First-principles data

Mg2Ge [P-62m] by MACE-MPA-0 (machine-learned potential) → formation energy -0.20 eV per atom [measured: Mg2Ge (Fm-3m): formation enthalpy -120 kJ/mol, or -0.4 eV/atom (most negative of the published measurements)]
CuIrRu8Ni6 [C2/m] by GGA-PBEsol → formation energy 0.16 eV per atom
Fe₄Pt₃Ni [C2/m] by SevenNet-0 (machine-learned potential) → formation energy -0.14 eV per atom
Hf₃Zr₃C₂P₂ [Cm] by r²SCAN+SOC (remark: doubtful: it includes the strain energy of another functional's geometry) → formation energy -1.18 eV per atom
NbRuCo [P6₃/mmc] by GGA-PBEsol → formation energy -0.24 eV per atom
InTeS [Cmcm] by DFT-LDA → formation energy -0.41 eV per atom
BaPtGa₂ [R3̄m] by r²SCAN → formation energy -0.75 eV per atom
Mg₃IrAu₂ [P4/mmm] by r²SCAN → formation energy -0.53 eV per atom
CrSi2 [Fddd] by SCAN+rVV10 (remark: doubtful: it includes the strain energy of another functional's geometry) → formation energy -0.20 eV per atom [measured: CrSi2 (P6222): formation enthalpy -23.1 kcal/mol (298 K)]
ZnCdSe₄ [P2₁/c] by DFT-LDA → formation energy -0.32 eV per atom
MgScAg₁₀ [Imm2] by BLYP (remark: doubtful: it includes the strain energy of another functional's geometry) → formation energy -0.08 eV per atom
BaSr₃Si₆ [Amm2] by PET-OMat-S (machine-learned potential) → formation energy -0.38 eV per atom